Calculated properties

Ti5Ta in P-62m, +1.2% uniaxial strain along [0001] by HSE06 → cell volume per atom 18 A^3/atom
Ga5N4Sb in R3m by r2SCAN+rVV10 → average DOS within approximately ±0.2 eV of the Fermi level 0.124 states/eV per atom
VHf2SeS5 in Cm, at 3 GPa by HSE06 → magnetic moment per atom 0.1 μB per atom
orthorhombic TiV2Cr in #71 by PBEsol → cell volume per atom 13 A^3/atom
rhombohedral HgInAsSe in #160 by PET-OMat-S (machine-learned potential) → shear modulus (VRH average) 19.42 GPa, E_VRH 50.72 GPa, c11 71.29 GPa, c12 28.14 GPa, c13 27.30 GPa, c33 84.33 GPa
tetragonal La2CdZnAs2O2 in #115 by PBEsol → lattice parameter along the a axis 4.126 Å, unit cell dimension c 9.032 Å, density ρ 6.883 g/cm³, average nearest-neighbor distance 2.518 Å
HfGe3 in Cmcm by MACE-MPA-0 (machine-learned potential) → cell volume per atom 18 A^3/atom
tetragonal KAg2PS4 in #121 by PBEsol → lattice parameter along the a axis 6.504 Å, unit cell dimension c 8.276 Å, density ρ 3.928 g/cm³, average nearest-neighbor distance 2.313 Å; vs measured: a = 6.598, c = 8.155 Å (single crystal, 293 K, single-crystal X-ray diffraction)
orthorhombic Mo3SiC in #63, on the lattice of Ta3SiC by HSE06 → calculated band gap 0.0 eV
trigonal In2Al4P3Sb3 in #156, -2% biaxial strain in the (0001) plane by r²SCAN → strain energy 9.227 meV/atom, mean in-plane stress σ_∥ (positive = tensile) -2.858 GPa
rhombohedral yttrium oxide iodide (YOI) in #166 by PET-OMAD-S+D3(BJ) (machine-learned potential) → K_0 49 GPa
SnPbSe2, atomically thin sheet, on the lattice of SnHgSe2 by r²SCAN (remark: doubtful) → electron affinity χ 5.0 eV